First-principles data

According to r2SCAN meta-GGA, MgMnSe2 (space group Pnnm) has a theoretical band gap of 1.65 eV. At the r2SCAN meta-GGA level, K2NiH6 (space group P-3m1) shows an atomic volume of 13.3 Å³/atom. According to r2SCAN meta-GGA, Si3O4F4 (space group C2) has a total magnetic moment per atom of 0.00 μB/atom. At the r2SCAN+rVV10 level, K2FeGaO4 (space group I-4) shows a maximum on-site magnetic moment of 3.67 Bohr magnetons, a magnetic polarization J of 0.00 T and a min(E_non-FM) − EFM of -7 meV per magnetic atom. According to r2SCAN meta-GGA, YTa2C3 (space group P-3m1) has a C-p PDOS at EF of 0.081 per eV per atom of any kind. According to r2SCAN+rVV10, AgPb2BS4 (space group Amm2) has an atomic volume of 22.4 Å³/atom. According to G₀W₀@r2SCAN, RbScO2 (space group R-3m) has a theoretical Eg,dir − Eg (G0W0, no excitonic effects) of 0.42 eV. At the r2SCAN+rVV10 level, SrThBr6 (space group Pmma) shows a theoretical density of 5.57 g cm⁻³, an energy relative to competing phases of 32 meV/atom and an atomisation energy per atom of 4.26 eV/atom. According to the learned potential PET-OMat, at its own relaxed structure and not DFT's, Ho4IrAu (space group I422) has a MLIP-relaxed volume of 24.79 Å³/atom, a MLIP formation energy (MLIP-relaxed structures) of -0.594 eV/atom and a machine-learned force field energy above the hull of competing phases at MLFF-optimised geometries of 126 meV/atom. At the r2SCAN meta-GGA level, Li47N11Te7 (space group Cm) shows a formation energy per atom of -0.68 eV/atom. According to DFT (PBE), CsAuSe (space group Cmcm) has an atomic volume of 39.5 Å³/atom. In experiments on it, the volume is 35.34 Å³/atom (diffraction). According to r2SCAN meta-GGA, Cs2BeCoO4 (space group F-43m) has a theoretical density of 5.21 g cm⁻³, an energy relative to competing phases of 95 meV/atom and an atomisation energy per atom of 4.41 eV/atom.